Computed values

When L12 AuCu3 (ε_[001] = +3%, uniaxial) is calculated with AM05, the volume is 12.9 Å³ per atom. Experimentally, unstrained AuCu3 (Pm-3m) has a volume of 13.08 Å³/atom (diffraction).